We ran OFR2 on BaRh3Zn2 (P6/mmm) (remark: doubtful: the average over energy may be far from the value at the Fermi level itself, and can even change the other way) and found that its N(E) within ~0.2 eV of EF is 1.096 states/eV per atom.
When Nb2FeIr (P4/mmm) is calculated with MN15-L, the N(E) within ~0.2 eV of EF is 0.959 states/eV per atom, the average band velocity magnitude at EF is 4.288 10⁵ m/s, the degree of spin polarisation around EF is -21.76 % and the largest atomic spin magnetic moment is 2.926 Bohr magnetons.
We ran SCAN0 on C12H11Cl3CoN6 (P-1) (at 1 GPa) and found that its largest atomic spin magnetic moment is 2.689 Bohr magnetons.
When CaRuO4 (I41/a) is calculated with SevenNet-0 (machine-learned potential) (remark: not the ground state), the atomic volume is 13.4 Å³/atom.
We ran DFT (r2SCAN) on Co4Pd3Ir (Immm) and found that its density is 11.90 g/cm^3, its avg. NN distance rNN is 2.566 Å, its lattice parameter a is 3.756 Å, its lattice parameter b is 3.821 Å, its lattice parameter c is 14.53 Å and its mean distance d_avg of the 12 nearest atoms from the Ir site is 2.698 Å.
We ran HISS on NdGeSi (Cmcm) and found that its atomic volume is 22.5 Å³/atom.
When ordered Ga0.5Al0.5As (C2/m) is calculated with SG4, the Hill-averaged shear modulus GH is 36.76 GPa, the Hill-averaged Young's modulus is 93.12 GPa, the polycrystalline Poisson's ratio ν (Hill average) is 0.267, the Vickers hardness (empirical model) is 5.551 GPa, the longitudinal sound velocity vl (polycrystalline) is 5.112 km/s and the vt (polycrystal) is 2.884 km/s.
We ran DFT (r2SCAN) on ordered Ga0.2Al0.8P0.4Sb0.5As0.1 (C2) and found that its average electron effective mass is 0.24 m_0.
When Li2AuTaSe2S2 (Fmm2) is calculated with hybrid DFT (HSE06), the calculated minimum vertical band gap is 2.002 eV and the directionally averaged hole effective mass (harmonic mean) is 1.095 m_0.
We ran rVV10 on C6H12CuN2O8 (P-1) and found that its compression modulus is 19 GPa.
When ZrTiSnS6 (P3m1) is calculated with rev-vdW-DF2, the formation energy from the elements is -1.20 eV/atom.
We ran PET-OMat-S (machine-learned potential) on Y2MnS4 (Fd-3m) (+2% uniaxial strain along [001]) and found that its atomic volume is 24.5 Å³/atom.
When BiNbO4 (I41/a) (on the lattice of BiVO4) is calculated with SCAN, the calculated minimum vertical band gap is 3.279 eV. Measurements on BiNbO4 (P-1) find an optical gap of 3.36 eV (at an unstated temperature, by diffuse reflectance, on a polycrystal).
When HfAlGe (Cmcm) (+1.5% biaxial strain in the (001) plane) is calculated with DFT (r2SCAN), the atomic volume is 18.0 Å³/atom.
When BeSnPSb (Cc) is calculated with DFT (r2SCAN), the calculated bandgap energy is 0.32 eV.
When BaPtO3 (barium platinate) (Cmcm) is calculated with r²SCANh, the calculated bandgap energy is 2.04 eV.
We ran DFT (r2SCAN) on TiWCo9Cu (R3m) (+1.5% uniaxial strain along [1-100]) (remark: doubtful) and found that its atomic volume is 11.4 Å³/atom.
When Hg3S2Se (P63mc) is calculated with hybrid DFT (HSE06) (remark: doubtful: it includes the strain energy of another functional's geometry), the formation energy from the elements is -0.23 eV/atom.
We ran PET-OMat-S (machine-learned potential) on Sr3As2 (strontium arsenide) (P-3m1) (remark: doubtful: it relaxed to a cell whose proportions differ from the given one's by over 8%) and found that its formation energy from the elements is -1.09 eV/atom. Experiment gives Sr3As2 (phase not stated) a formation enthalpy of -147.3 kcal/mol (298 K).
We ran PET-OMAD-S (machine-learned potential) on a two-dimensional structure of ordered GeSe0.5Te0.5 (+1.5% biaxial strain in its plane) and found that its softest optical mode frequency at q = 0 (negative if unstable) is 64.33 1/cm.
We ran DFT (PBEsol) on CuZrF6 (I4/m) and found that its calculated bandgap energy is 0.00 eV.
When CdZnTe2 (P-4m2) is calculated with TASK, the directionally averaged hole effective mass (harmonic mean) is 0.279 m_0 and the median energy of optical excitations is 5.558 eV.
We ran r²SCAN+D3(BJ) on CaTiCl5 (C2/c) and found that its largest atomic spin magnetic moment is 0.863 Bohr magnetons.
When Nb4SnC3 (P63/mmc) is calculated with vdW-DF2 (remark: doubtful: it includes the strain energy of another functional's geometry), the formation energy from the elements is -0.42 eV/atom.
We ran revPBE0 on Zn3Al2S5Se (R3) (+3% biaxial strain in the (0001) plane) and found that its calculated bandgap energy is 3.87 eV.
We ran DFT-LDA on Au5In2 (Cccm) (remark: doubtful: it includes the strain energy of another functional's geometry) and found that its formation energy from the elements is -0.12 eV/atom.
We ran DFT (r2SCAN) on ordered HfTe0.75Se1.25 (Pm) (on the lattice of Pt4Te3Se5) and found that its avg. NN distance rNN is 2.623 Å and its mean distance d_avg of the 6 nearest atoms from the Hf site is 2.654 Å.
When Hf5TiC2N4 (C2/m) (+1% biaxial strain in the (001) plane) is calculated with PET-MAD-S 1.6 (machine-learned potential), the strain-induced change in total energy is 3.630 meV per atom and the average in-plane normal stress (+ tensile, − compressive) is 4.911 GPa.
We ran DFT (r2SCAN) on La2HfScGa4 (P4/mmm) and found that its atomic volume is 22.2 Å³/atom.
We ran DFT (r2SCAN) on Sr4Sc2C (I41/amd) (at 1.5 GPa) and found that its atomic volume is 34.6 Å³/atom.
We ran DFT (PBEsol) on BaTeF6 (C2) and found that its Debye temperature ΘD from the average sound velocity is 213.6 K.
When MoPt3 (P63/mmc) is calculated with EAM (force field), the atomic volume is 15.5 Å³/atom.